Within PBE, YCo₃B₂ (P6/mmm) is found to have a formation energy from the elements of -0.5 eV/atom.
Within MACE-MPA-0 (machine-learned potential), Y₂Al₃BN₆ (P3m1) is found to have a formation energy from the elements of -1.0 eV/atom.
Ge₂BiSbS₅ (R3m) was studied in rev-vdW-DF2, where its formation energy from the elements equals -0.3 eV/atom.
Within r²SCAN, Sc2CN (R-3m) is found to have a formation energy from the elements of -1.2 eV/atom.
Within PET-OMat-S (machine-learned potential), LuTe (lutetium monotelluride) (P6₃/mmc) is found to have a formation energy from the elements of -1.1 eV/atom.
Ag₃AsO₃ (R3c) was studied in SevenNet-0 (machine-learned potential), where its formation energy from the elements equals -0.6 eV/atom.
Within PBE+D3(BJ), Mo₂SSe₃ (P3̄m1) is found to have a formation energy from the elements of -0.8 eV/atom.
La₂PdSiO₆ (P4/mmm) was studied in PBE, where its formation energy from the elements equals -2.3 eV/atom.
Sr₂ZrSnO₆ (Pmna) was studied in SevenNet-l3i5 (machine-learned potential), where its formation energy from the elements equals -2.7 eV/atom.
B₃Al₃N₅P (P3m1) was studied in PET-MAD-S 1.6 (machine-learned potential), where its formation energy from the elements equals -0.8 eV/atom.
Ge₃Si (P4̄m2) was studied in r²SCAN, where its formation energy from the elements equals 0.0 eV/atom.
Si₂CGe (P3m1) was studied in PBEsol, where its formation energy from the elements equals 0.3 eV/atom.
Ir₂NiRhAl₈ (C222) was studied in MACE-MPA-0 (machine-learned potential), where its formation energy from the elements equals -0.6 eV/atom.
Within SevenNet-l3i5 (machine-learned potential), SrCdPb₂S₆ (I4̄2m) is found to have a formation energy from the elements of -0.4 eV/atom.
Within PBEsol, PtAl₂ (platinum dialuminide) (I4/mmm) is found to have a formation energy from the elements of -0.7 eV/atom. Experiment gives PtAl2 (Fm-3m) a formation enthalpy of -252 kJ/mol, or -0.8706 eV/atom (quoted from the de Boer and Pretorius compilations).
Within PBE, YGaAl₂N₄ (P4̄2m) is found to have a formation energy from the elements of -1.0 eV/atom.